Simulation summary

Fe6CoSi (space group P4/mmm) | r2SCAN | lattice parameter a: 3.975 Å | lattice constant c: 5.776 Å
Rb2SiAs2 (space group Ibam) | HSE06 | lattice parameter a: 7.341 Å | unit-cell parameter b: 13.89 Å | lattice constant c: 6.418 Å
tetragonal Al7GaLa2 (space group P-4m2), Tl substitutional on Al (site 3 of 5), 7.14% Tl-doped | PBEsol | lattice parameter a: 4.368 Å | lattice constant c: 11.06 Å | avg. dopant–NN distance (4 neighbors): 2.750 Å | volumetric strain based on volume per atom: 2.179 %
monoclinic TiS3 (space group P21/m), Cr substitutional on Ti, site fraction 1/8 | r2SCAN+rVV10 | lattice parameter a: 5.045 Å | unit-cell parameter b: 3.386 Å | lattice constant c: 8.810 Å | avg. dopant–NN distance (8 neighbors): 2.508 Å | volumetric strain based on volume per atom: 0.272 %
triclinic NaSO4 (space group P-1) | HSE06 | lattice parameter a: 4.876 Å | unit-cell parameter b: 5.715 Å | lattice constant c: 6.079 Å | ρ: 2.496 g/cc | mean nearest-neighbour distance: 1.595 Å | shortest interatomic distance d_min: 1.438 Å [experimental value: a = 4.78, b = 5.575, c = 6.091 Å (single crystal, 150 K, single-crystal X-ray diffraction, on the paper's own axes), density = 2.4 g/cm³ (298 K)]
monoclinic TaKO3 (space group C2/m) | HSE06 | lattice parameter a: 10.60 Å | unit-cell parameter b: 3.823 Å | lattice constant c: 7.610 Å
Be2Sn2PAs3 (space group C2), Pb substituting for Sn, 10% Pb | HSE06 | lattice parameter a: 12.46 Å | unit-cell parameter b: 5.557 Å | lattice constant c: 5.556 Å | avg. dopant–NN distance (4 neighbors): 2.656 Å | volumetric strain based on volume per atom: 0.443 %
orthorhombic ZnCu2SiS4, Sc substitutional on Zn, site fraction 1/4 | HSE06 | lattice parameter a: 7.487 Å | unit-cell parameter b: 6.469 Å | lattice constant c: 6.161 Å | avg. dopant–NN distance (4 neighbors): 2.530 Å | volumetric strain based on volume per atom: 1.771 %
orthorhombic BiMg2AsO6 (space group Cmcm), Cl substitutional on O (4-fold site), site fraction 1/24 | r2SCAN | lattice parameter a: 7.993 Å | unit-cell parameter b: 12.35 Å | lattice constant c: 5.496 Å | avg. dopant–NN distance (4 neighbors): 2.605 Å | volumetric strain based on volume per atom: 3.485 %
HfV6P4 (space group P-6m2) | r2SCAN | lattice parameter a: 7.235 Å | lattice constant c: 3.259 Å
orthorhombic Pd3V13 (space group Amm2) | r2SCAN | lattice parameter a: 6.028 Å | unit-cell parameter b: 8.521 Å | lattice constant c: 8.391 Å
tetragonal BiHfMg (space group I4/mmm) | r2SCAN | lattice parameter a: 4.394 Å | lattice constant c: 15.02 Å
tetragonal Sn3PtBa (space group I4mm), Ga substitutional on Sn (8-fold site), site fraction 1/15 | r2SCAN | lattice parameter a: 4.903 Å | lattice constant c: 11.15 Å | avg. dopant–NN distance (2 neighbors): 2.562 Å | volumetric strain based on volume per atom: -1.211 %
Ag2CdSiS4 (space group I-42m) | r2SCAN | lattice parameter a: 5.549 Å | lattice constant c: 11.57 Å | ρ: 4.514 g/cc | mean nearest-neighbour distance: 2.295 Å | shortest interatomic distance d_min: 2.139 Å
monoclinic GaPdCaSr (space group C2), In substitutional on Ga, site fraction 1/7 | r2SCAN | lattice parameter a: 4.402 Å | unit-cell parameter b: 11.53 Å | lattice constant c: 4.426 Å | avg. dopant–NN distance (2 neighbors): 2.717 Å | volumetric strain based on volume per atom: 1.351 %
C15 Co2Ti, Nb substitutional on Ti, site fraction 1/8 | r2SCAN | lattice parameter a: 6.591 Å | avg. dopant–NN distance (16 neighbors): 2.773 Å | volumetric strain based on volume per atom: 0.566 %
hexagonal Al3IrHf2 (space group P63/mmc) | r2SCAN | lattice parameter a: 5.220 Å | lattice constant c: 8.407 Å
monoclinic AlIn3N4 (space group Pm) | HSE06 | lattice parameter a: 5.535 Å | unit-cell parameter b: 3.415 Å | lattice constant c: 11.90 Å
D019 Co3Mo, Ta substitutional on Co, site fraction 1/18 | PBEsol | lattice parameter a: 5.081 Å | lattice constant c: 4.092 Å | avg. dopant–NN distance (12 neighbors): 2.588 Å | volumetric strain based on volume per atom: 3.223 %
FeCoAl (space group P3m1) | r2SCAN | lattice parameter a: 4.014 Å | lattice constant c: 5.003 Å
tetragonal InScN2 (space group P4mm) | r2SCAN | lattice parameter a: 3.236 Å | lattice constant c: 13.78 Å
V2Mo3 (space group R-3m) | r2SCAN | lattice parameter a: 4.346 Å | lattice constant c: 13.46 Å
monoclinic Al5GaSc2N8 (space group Cm) | HSE06 | lattice parameter a: 11.20 Å | unit-cell parameter b: 6.422 Å | lattice constant c: 5.085 Å
V2Te (space group P4/nmm), N substituting for Te, 1 in 8 | r2SCAN+D3(BJ) | lattice parameter a: 3.143 Å | lattice constant c: 10.57 Å | avg. dopant–NN distance (9 neighbors): 2.641 Å | volumetric strain based on volume per atom: -2.344 %
orthorhombic SnAg2Te3 (space group Fdd2) | r2SCAN | lattice parameter a: 9.169 Å | unit-cell parameter b: 27.52 Å | lattice constant c: 12.78 Å
orthorhombic CoV15 (space group Cmmm), Mn substitutional on vanadium (site 2 of 7), 6.67% Mn-doped | r2SCAN | lattice parameter a: 5.887 Å | unit-cell parameter b: 8.497 Å | lattice constant c: 8.147 Å | avg. dopant–NN distance (8 neighbors): 2.530 Å | volumetric strain based on volume per atom: -1.796 %
Sn3PtS6Se2 (space group P3m1) | r2SCAN+D3(BJ) | lattice parameter a: 3.669 Å | lattice constant c: 23.51 Å
orthorhombic ScYN2 (space group Cmmm), C substitutional on N (site 4 of 4), site fraction 1/24 | r2SCAN | lattice parameter a: 4.727 Å | unit-cell parameter b: 14.10 Å | lattice constant c: 4.732 Å | avg. dopant–NN distance (6 neighbors): 2.379 Å | volumetric strain based on volume per atom: 0.470 %
rhombohedral MoY6O12 (space group R-3), Se substitutional on O (next to 4 Y), site fraction 1/36 | r2SCAN | lattice parameter a: 9.836 Å | lattice constant c: 9.382 Å | avg. dopant–NN distance (4 neighbors): 2.666 Å | volumetric strain based on volume per atom: 2.899 %
tetragonal Sn4MoNb (space group I4/mcm), Al substitutional on Sn, 6.25% Al-doped | r2SCAN | lattice parameter a: 6.817 Å | lattice constant c: 11.18 Å | avg. dopant–NN distance (13 neighbors): 3.196 Å | volumetric strain based on volume per atom: -0.884 %
cubic perovskite FeSrO3, Ni substitutional on Fe, site fraction 1/8 | r2SCAN | lattice parameter a: 3.819 Å | avg. dopant–NN distance (6 neighbors): 1.984 Å | volumetric strain based on volume per atom: -0.645 %
monoclinic Bi2S3O12 (space group C2/c), Sb substitutional on Bi, site fraction 1/4 | HSE06 | lattice parameter a: 17.50 Å | unit-cell parameter b: 6.828 Å | lattice constant c: 8.837 Å | avg. dopant–NN distance (9 neighbors): 2.599 Å | volumetric strain based on volume per atom: 0.678 %